Computed values

HSE06+D3(BJ) predicts that AgAuS2 (C2/m) (+1% strain applied along the [100] axis) (remark: doubtful) has a calculated smallest valence-to-conduction band gap at the same k-point of 1.721 eV. In experiments on BaIn2O4 (monoclinic, P21/c) at ambient pressure, the band gap is 2.8 eV (powder, diffuse reflectance). mTASK predicts that BaIn2O4 (Fd-3m) (external pressure of 3 GPa) has a calculated smallest valence-to-conduction band gap at the same k-point of 3.842 eV.